tetragonal Au4CuMg2 in I4/mmm; PET-OMat-S (machine-learned potential); enthalpy of formation: -0.35 eV per atom
trigonal ordered PtS1.5Te0.5 in P3m1; LDA+SOC (remark: doubtful: it includes the strain energy of another functional's geometry); enthalpy of formation: -0.42 eV per atom
cubic CdFrCl3 in Pm-3m; DFT (PBEsol); enthalpy of formation: -1.49 eV per atom
tetragonal InCoSc2 in P4/mmm; WC (remark: doubtful: it includes the strain energy of another functional's geometry); enthalpy of formation: -0.45 eV per atom
cubic ZrRb2F6 in Fm-3m; HSE06 hybrid DFT; enthalpy of formation: -3.52 eV per atom
Ba2SnO4 in P21/m; MACE-MPA-0 (machine-learned potential); enthalpy of formation: -2.33 eV per atom
SrAu2In5 in C2/m; r2SCAN meta-GGA; enthalpy of formation: -0.43 eV per atom
Ga3In2As4Sb in R3m; DFT-LDA; enthalpy of formation: -0.19 eV per atom
tetragonal AlNaMg2Te4 in I-42m; PBEsol+D3(BJ) (remark: doubtful: it relaxed to a cell whose proportions differ from the given one's by over 8%); enthalpy of formation: -0.63 eV per atom
cubic InRhRuTi in F-43m; r2SCAN-L; enthalpy of formation: -0.60 eV per atom
cubic RhAgZnH6 in F-43m; PET-OMAD-S (machine-learned potential); enthalpy of formation: 0.02 eV per atom
monoclinic AuLiP2 in C2/m; SevenNet-0 (machine-learned potential); enthalpy of formation: -0.36 eV per atom
tetragonal NiLaP in I41md; OFR2; enthalpy of formation: -1.25 eV per atom
tetragonal AgCaF4 in I4/mcm; r2SCAN+SOC; enthalpy of formation: -2.75 eV per atom
trigonal MoNb3S5Se3 in P3m1; r2SCAN meta-GGA (remark: doubtful: it includes the strain energy of another functional's geometry); enthalpy of formation: -1.01 eV per atom
cubic PbSnSr6NF in F-43m; MS2 (remark: doubtful: it includes the strain energy of another functional's geometry); enthalpy of formation: -1.18 eV per atom
monoclinic Ag3P11 in Cm; AM05; enthalpy of formation: -0.03 eV per atom
tetragonal MgK2GeSe4 in I-42m; r2SCAN+D3(BJ) (remark: doubtful: it includes the strain energy of another functional's geometry); enthalpy of formation: -1.15 eV per atom
orthorhombic Pd8NbTi3 in Immm; r2SCAN+SOC (remark: doubtful: it includes the strain energy of another functional's geometry); enthalpy of formation: -0.60 eV per atom
In5PBi2Sb2 in R3m; DFT-LDA; enthalpy of formation: -0.04 eV per atom
monoclinic FeIn2Cu3S6 in C2; r2SCAN meta-GGA (remark: not the ground state; doubtful: it includes the strain energy of another functional's geometry); enthalpy of formation: -0.59 eV per atom
Mg2ScZn in F-43m; DFT (PBEsol); enthalpy of formation: -0.14 eV per atom
orthorhombic Cr2TiMo3V6 in Immm; HSE06 hybrid DFT; enthalpy of formation: 0.12 eV per atom
CaAg in Cmcm; optB88-vdW; enthalpy of formation: -0.41 eV per atom; vs observed: formation enthalpy = -0.2902 eV/atom (alpha-TlI type, solution calorimetry)
Hg4SeTe3 in Amm2; MS2 (remark: doubtful: it includes the strain energy of another functional's geometry); enthalpy of formation: -0.16 eV per atom
orthorhombic Ag3ScY in Cmcm; DFT (PBEsol); enthalpy of formation: -0.30 eV per atom
hexagonal InPtZr in P-62m; WC; enthalpy of formation: -0.81 eV per atom
K2RbPS4 in I-42m; DFT (PBEsol); enthalpy of formation: -0.97 eV per atom
tetragonal Lu2Y2O in P4/mmm; DFT (PBEsol); enthalpy of formation: -1.14 eV per atom
tetragonal IrLiRb2Cl6 in I4/m; r2SCAN meta-GGA (remark: doubtful); enthalpy of formation: -1.62 eV per atom
monoclinic PbSnSr2O6 in Cm; HSE06 hybrid DFT; enthalpy of formation: -1.91 eV per atom
trigonal Al2NbTi5C4 in P3m1; DFT (PBEsol); enthalpy of formation: -0.82 eV per atom